Relaxed structures from a DFT study of GaP (F-43m) with Be on 1.56% of the Ga sites (3.9×10²⁰ cm⁻³); periodic array of neutral dopants, at the undoped r2SCAN lattice

They can include metastable forms, forms that only their symmetry keeps from distorting, and reference structures, such as a clean host or a free molecule. Many lattices were held, and may come from another functional.

A doped cell (1 Be, 63 Ga and 64 P atoms), relaxed in r2SCAN on the undoped crystal's lattice:
128
Lattice="0 10.904 10.904 10.904 0 10.904 10.904 10.904 0" pbc="T T T"
Be 0 0 0
Ga 2.689 2.689 0.026
Ga 5.452 5.452 0.005
Ga 8.215 8.215 0.026
P 1.28 1.28 1.28
P 9.624 9.624 1.28
P 4.08 4.08 1.357
P 6.824 6.824 1.357
Ga 2.689 0.026 2.689
Ga 0.026 2.689 2.689
Ga 5.445 2.727 2.727
Ga 2.727 5.445 2.727
Ga 8.177 5.459 2.727
Ga 5.459 8.177 2.727
Ga 10.878 8.215 2.689
Ga 8.215 10.878 2.689
P 4.08 1.357 4.08
P 1.357 4.08 4.08
P 6.816 4.088 4.088
P 4.088 6.816 4.088
P 9.547 6.824 4.08
P 6.824 9.547 4.08
P 12.265 9.543 4.076
P 9.543 12.265 4.076
Ga 2.727 2.727 5.445
Ga 8.177 8.177 5.445
Ga 13.623 8.184 5.443
Ga 10.904 10.904 5.44
Ga 8.184 13.623 5.443
Ga 5.452 0.005 5.452
Ga 8.177 2.727 5.459
Ga 0.005 5.452 5.452
Ga 5.452 5.452 5.452
Ga 10.899 5.452 5.452
Ga 2.727 8.177 5.459
Ga 5.452 10.899 5.452
P 6.824 1.357 6.824
P 4.088 4.088 6.816
P 9.547 4.08 6.824
P 1.357 6.824 6.824
P 6.816 6.816 6.816
P 12.269 6.814 6.814
P 4.08 9.547 6.824
P 9.542 9.542 6.812
P 14.994 9.539 6.814
P 6.814 12.269 6.814
P 12.266 12.266 6.812
P 9.539 14.994 6.814
Ga 8.215 0.026 8.215
Ga 5.459 2.727 8.177
Ga 10.878 2.689 8.215
Ga 8.177 5.445 8.177
Ga 13.623 5.443 8.184
Ga 2.727 5.459 8.177
Ga 0.026 8.215 8.215
Ga 5.445 8.177 8.177
Ga 10.903 8.176 8.176
Ga 16.364 8.184 8.184
Ga 2.689 10.878 8.215
Ga 8.176 10.903 8.176
Ga 13.632 10.905 8.176
Ga 5.443 13.623 8.184
Ga 10.905 13.632 8.176
Ga 8.184 16.364 8.184
P 6.824 4.08 9.547
P 12.265 4.076 9.543
P 4.08 6.824 9.547
P 9.542 6.812 9.542
P 14.994 6.814 9.539
P 6.812 9.542 9.542
P 12.267 9.541 9.541
P 17.732 9.543 9.543
P 4.076 12.265 9.543
P 9.541 12.267 9.541
P 14.996 12.266 9.542
P 6.814 14.994 9.539
P 12.266 14.996 9.542
P 9.543 17.732 9.543
P 9.624 1.28 9.624
P 1.28 9.624 9.624
Ga 8.215 2.689 10.878
Ga 10.904 5.44 10.904
Ga 5.452 5.452 10.899
Ga 2.689 8.215 10.878
Ga 8.176 8.176 10.903
Ga 13.632 8.176 10.905
Ga 5.44 10.904 10.904
Ga 10.904 10.904 10.904
Ga 16.368 10.904 10.904
Ga 8.176 13.632 10.905
Ga 13.632 13.632 10.903
Ga 10.904 16.368 10.904
P 9.543 4.076 12.265
P 6.814 6.814 12.269
P 12.266 6.812 12.266
P 4.076 9.543 12.265
P 9.541 9.541 12.267
P 14.996 9.542 12.266
P 6.812 12.266 12.266
P 12.267 12.267 12.267
P 17.732 12.265 12.265
P 9.542 14.996 12.266
P 14.994 14.994 12.269
P 12.265 17.732 12.265
Ga 8.184 5.443 13.623
Ga 5.443 8.184 13.623
Ga 10.905 8.176 13.632
Ga 8.176 10.905 13.632
Ga 13.632 10.903 13.632
Ga 10.903 13.632 13.632
Ga 16.364 13.623 13.623
Ga 13.623 16.364 13.623
P 9.539 6.814 14.994
P 6.814 9.539 14.994
P 12.266 9.542 14.996
P 9.542 12.266 14.996
P 14.994 12.269 14.994
P 12.269 14.994 14.994
P 17.72 14.992 14.992
P 14.992 17.72 14.992
Ga 8.184 8.184 16.364
Ga 10.904 10.904 16.368
Ga 13.623 13.623 16.364
Ga 16.356 16.356 16.356
P 9.543 9.543 17.732
P 12.265 12.265 17.732
P 14.992 14.992 17.72
P 17.72 17.72 17.72
